Calculated properties

| crystal | space group | system | method | formation enthalpy [eV per atom] | measured |
|---|---|---|---|---|---|
| Tl(IO3)(SeO4) | P-1 | - | r²SCAN+rVV10 | -0.59 | - |
| trigonal Ti2V3Tc4 | P-3m1, No. 164 | - | r2SCAN | -0.43 | - |
| Co2N | Pnnm | - | r2SCAN | 0.19 | - |
| orthorhombic SrLa2Ga2O7 | Ama2, No. 40 | - | r2SCAN | -2.97 | - |
| trigonal Cs3Sc2Te4 | P-3m1, No. 164 | - | r²SCAN+rVV10 | -1.30 | - |
| trigonal NiPd6Bi4Te4 | P3m1, No. 156 | - | r2SCAN | -0.29 | - |
| CdCrO4 | Pmn21 | - | r²SCAN+U | -1.60 | - |
| triclinic CaMg15Ge16AsN31 | P1, No. 1 | NM calculation | r2SCAN | -0.68 | - |
| orthorhombic CuV2O6 | Pbcn, No. 60 | - | r2SCAN | -2.11 | - |
| RbZr10O4N8 | P21/m | - | r2SCAN | -2.31 | - |
| trigonal ZrSeS | P-3m1, No. 164 | - | r2SCAN | -1.68 | - |
| orthorhombic LaPa3N4 | Cmmm, No. 65 | - | r2SCAN | -1.72 | - |
| monoclinic VReTe2O12 | P2_1, No. 4 | - | r²SCAN+rVV10 | -1.49 | - |
| monoclinic Ba4Ce4O11(O2) | Pm, No. 6 | - | r2SCAN | -3.25 | - |
| monoclinic HfTiO4 | C2/m, No. 12 | - | r2SCAN | -3.51 | HfTiO4 (orthorhombic alpha-PbO2 type, disordered, Pbcn): formation enthalpy -2034 kJ/mol (powder, 298 K, oxide-melt solution calorimetry with tabulated oxide enthalpies) |
| tetragonal Ta28AgTe4Se4 | P-42m, No. 111 | - | r²SCAN+rVV10 | -0.23 | - |
| Ag4MnRu3(SO4)8 | C2/m | - | r2SCAN | -1.23 | - |
| orthorhombic VW2B4 | Immm, No. 71 | - | r2SCAN | -0.53 | - |
| rhombohedral Ag3Sn5P6 | R3m, No. 160 | - | r2SCAN | 0.10 | - |
| monoclinic Zr5CTe3 | C2/m, No. 12 | NM calculation | r2SCAN | -0.82 | - |
| trigonal Ti2Nb4Cd4Al2C3 | P-3m1, No. 164 | - | r²SCAN+rVV10 | -0.53 | - |
| monoclinic Ag6Re2O8TeSe | P2_1, No. 4 | - | r2SCAN | -0.93 | - |
| triclinic Dy15AsO24 | P1, No. 1 | - | r2SCAN | -3.71 | - |
| monoclinic Mg3Zn12GeF32 | C2, No. 5 | - | r²SCAN+rVV10 | -2.81 | - |